DFT results

delafossite copper aluminum oxide (space group R-3m) (uniaxial [11-20] strain of -0.8%) was studied in AM05, where its volume equals 9.9 Å³ per atom. As measured, unstrained CuAlO2 (R-3m) has a volume of 10.04 Å³/atom (diffraction). Within GGA-PBEsol, GaPPt5 (space group P4/mmm) (uniaxial [110] strain of -1.5%) is found to have a volume of 14.8 Å³ per atom. Within rev-vdW-DF2, CuIr3 (space group Cmmm) is found to have a volume of 13.9 Å³ per atom. Within HSE06 hybrid DFT, InGa2Al3Sb6 (space group P3m1) (at 2 GPa) is found to have a volume of 29.1 Å³ per atom. HfNTa2 (space group P4/nmm) was studied in vdW-DF-cx, where its volume equals 15.0 Å³ per atom. Within SevenNet-l3i5 (machine-learned potential), Ge6SSe2Te3 (space group C2) is found to have a volume of 26.3 Å³ per atom. Within PET-OMAD-S (machine-learned potential), Ga3AlPAs3 (space group Pmm2) (-3% biaxial strain in the (001) plane) is found to have a volume of 21.4 Å³ per atom. barium nitride hydride (Ba2NH) (space group P-3m1) was studied in MACE-MPA-0 (machine-learned potential), where its volume equals 24.4 Å³ per atom. When Ba2NH (R-3m) is measured, the volume is 23.97 Å³/atom (293 K, diffraction). CuMgRuSc (space group F-43m) was studied in GGA-PBEsol, where its volume equals 15.4 Å³ per atom. AgCuGeTe4Zn (space group I-4) ((001) in-plane biaxial strain of -0.75%) was studied in MACE-MPA-0 (machine-learned potential), where its volume equals 29.9 Å³ per atom. Within HSE12, BiNbOs (space group F-43m) is found to have a volume of 20.5 Å³ per atom. SeSr3Te2 (space group P-3m1) was studied in r2SCAN meta-GGA, where its volume equals 35.4 Å³ per atom. CoGeMn2 (space group F-43m) was studied in DFT-LDA, where its volume equals 10.9 Å³ per atom. CdS2Te3Zn4 (space group R3m) ((10-10) in-plane biaxial strain of +1.6%) was studied in HSE06 hybrid DFT, where its volume equals 26.9 Å³ per atom. Ba2CdCu (space group R3m) was studied in GGA-PBEsol, where its volume equals 38.6 Å³ per atom. Al3Ga2Sb5 (space group I-4m2) was studied in vdW-DF3-opt1, where its volume equals 29.2 Å³ per atom. LaAuZn2Si (space group Imm2) was studied in GGA-PBEsol, where its volume equals 18.8 Å³ per atom. Pt3Ni2Au (space group P4/mmm) (at 7.5 GPa) was studied in EAM (force field), where its volume equals 13.3 Å³ per atom. Fe2GaIn3Mn2 (space group Fmmm) was studied in SevenNet-l3i5 (machine-learned potential) (remark: not the ground state; doubtful: it relaxed to a cell whose proportions differ from the given one's by over 8%), where its volume equals 16.1 Å³ per atom. Within SCAN+rVV10, AgAu2Ga (space group P4/mmm) is found to have a volume of 16.7 Å³ per atom. Au2CaMgZn (space group F222) was studied in GGA-PBEsol, where its volume equals 20.4 Å³ per atom. CSi3Sn4 (space group P3m1) ((0001) in-plane biaxial strain of +0.75%) was studied in GAM, where its volume equals 25.6 Å³ per atom. Ga2GeSe (space group I-42d) (external pressure of 4 GPa) was studied in PBEsol+D3(BJ), where its volume equals 21.7 Å³ per atom. Within HSE06 hybrid DFT, InNb2 (space group I4/mmm) is found to have a volume of 19.2 Å³ per atom. CTaZr (space group C2/m) was studied in PET-OMAD-S (machine-learned potential), where its volume equals 15.2 Å³ per atom. Within r2SCAN meta-GGA, SnCdS2 (space group R-3m) is found to have a volume of 22.5 Å³ per atom. Within HSE06 hybrid DFT, Cs2Hg3Pb2S8 (space group P-1) is found to have a volume of 32.4 Å³ per atom. In2Pd (space group R-3m) was studied in r2SCAN meta-GGA, where its volume equals 20.9 Å³ per atom. Within TPSSh, Br6Na2PbSr (space group R3) is found to have a volume of 34.7 Å³ per atom. Within r²SCAN+SOC, NiAs-type niobium monosulfide (uniaxial [1-100] strain of -1%) is found to have a volume of 15.6 Å³ per atom. As measured, unstrained NbS (P63/mmc) has a volume of 15.42 Å³/atom (diffraction). Ba3Li4P4Sr (space group C2/m) was studied in PET-OMAD-S (machine-learned potential), where its volume equals 24.0 Å³ per atom. Within HSE12s, CV3 (space group Cmcm) is found to have a volume of 10.4 Å³ per atom.